{"formula": "GaAl2P3", "sg": "I-4m2", "case": "+1.2% uniaxial strain along [001]", "xc": "SOGGA", "V/N [Å^3/atom]": 20.3}
{"formula": "B8 aluminum arsenide", "xc": "GFN1-xTB (tight binding)", "remark": "doubtful: it relaxed to a cell whose proportions differ from the given one's by over 8%", "V/N [Å^3/atom]": 16.7, "expt.": "AlAs (F-43m): volume 22.67 Å³/atom (diffraction)"}
{"formula": "ordered CaS0.5Te0.5", "sg": "R3m", "xc": "DFT-LDA", "V/N [Å^3/atom]": 25.8}
{"formula": "Pb4CdTe3Se2", "sg": "C2/m", "xc": "DFT (PBEsol)", "V/N [Å^3/atom]": 30.2}
{"formula": "Ti4Mo", "sg": "R-3m", "xc": "optB86b-vdW", "V/N [Å^3/atom]": 16.4}
{"formula": "TaVNbRu", "sg": "Imma", "xc": "PET-OMAD-S (machine-learned potential)", "V/N [Å^3/atom]": 15.3}
{"formula": "IrAl2", "sg": "Fm-3m", "xc": "AM05+SOC", "V/N [Å^3/atom]": 16.6}
{"formula": "Ga2Al3O8", "sg": "C2/m", "case": "+2% biaxial strain in the (010) plane", "xc": "HSE06 hybrid DFT", "V/N [Å^3/atom]": 10.0}
{"formula": "LaPdGe2Si", "sg": "I4mm", "case": "-2% biaxial strain in the (100) plane", "xc": "HISS", "V/N [Å^3/atom]": 18.8}
{"formula": "germanium ditelluride", "sg": "P-3m1", "xc": "SCAN+rVV10", "V/N [Å^3/atom]": 26.7}
{"formula": "KLi2AcAs2", "sg": "C2/m", "xc": "HSE06 hybrid DFT", "V/N [Å^3/atom]": 25.9}
{"formula": "Pt9AlGa2", "sg": "P-3m1", "xc": "AM05", "V/N [Å^3/atom]": 14.5}
{"formula": "SiC", "sg": "Pnnm", "case": "at 6 GPa", "xc": "GFN1-xTB (tight binding)", "V/N [Å^3/atom]": 11.3, "expt.": "SiC (R3m) at ambient pressure: volume 10.36 Å³/atom (diffraction)"}
{"formula": "ordered CdS0.5Te0.5", "sg": "R3m", "xc": "AM05", "V/N [Å^3/atom]": 29.2}
{"formula": "RbSrCaO6I", "sg": "R3", "case": "at 5 GPa", "xc": "HSE06 hybrid DFT", "V/N [Å^3/atom]": 15.1}
{"formula": "TiGeSi", "sg": "Cmmm", "xc": "r2SCAN meta-GGA", "V/N [Å^3/atom]": 15.1}
{"formula": "SrBaSi", "sg": "P42/mmc", "xc": "DFT (PBEsol)", "V/N [Å^3/atom]": 38.1}
{"formula": "Mo2P3", "sg": "P-6m2", "xc": "r2SCAN meta-GGA", "V/N [Å^3/atom]": 15.6}
{"formula": "V3Au2", "sg": "I4/mmm", "xc": "r2SCAN meta-GGA", "V/N [Å^3/atom]": 14.8}
{"formula": "NaAlPH", "sg": "P63mc", "case": "at 7.5 GPa", "xc": "DFT (PBEsol)", "V/N [Å^3/atom]": 14.8}
{"formula": "cubic Mn2FeGa", "case": "-1% biaxial strain in the (001) plane", "xc": "HSE12", "remark": "doubtful", "V/N [Å^3/atom]": 15.6}
{"formula": "LuY2N3", "sg": "Imm2", "xc": "SevenNet-0+D3(BJ) (machine-learned potential)", "V/N [Å^3/atom]": 17.8}
{"formula": "ordered GaP0.2As0.2Sb0.6", "sg": "R3m", "case": "+0.5% uniaxial strain along [11-20]", "xc": "r2SCAN meta-GGA", "V/N [Å^3/atom]": 25.9}
{"formula": "Ba3SrTa2O9", "sg": "P-3m1", "case": "-1% biaxial strain in the (0001) plane", "xc": "DFT (PBEsol)", "V/N [Å^3/atom]": 15.3, "expt.": "unstrained Ba3SrTa2O9 (P63/mmc): volume 16.34 Å³/atom (diffraction)"}
{"formula": "Ti2Mo2Pt", "sg": "I4/mmm", "xc": "rMS-RPBEl", "V/N [Å^3/atom]": 15.6}
{"formula": "Ta4SiC2Sb", "sg": "P-6m2", "xc": "DFT (PBEsol)", "V/N [Å^3/atom]": 14.5}
{"formula": "Cd3In2GaP3Se3", "sg": "Cm", "case": "+0.8% biaxial strain in the (010) plane", "xc": "HSE06 hybrid DFT", "V/N [Å^3/atom]": 26.4}
{"formula": "MgTaCu4", "sg": "F-43m", "xc": "r2SCAN meta-GGA", "V/N [Å^3/atom]": 13.5}
{"formula": "ordered Cd0.25Hg0.25Zn0.5Se", "sg": "Cm", "xc": "Stillinger-Weber (force field)", "V/N [Å^3/atom]": 25.2}
{"formula": "RbPdH3", "sg": "P63/mmc", "xc": "DFT-LDA", "V/N [Å^3/atom]": 15.0}
{"formula": "LuO2", "sg": "Immm", "xc": "WC", "V/N [Å^3/atom]": 12.6}
{"formula": "D019 Mg3Y", "sg": "P63/mmc", "xc": "r2SCAN+SOC", "V/N [Å^3/atom]": 25.1}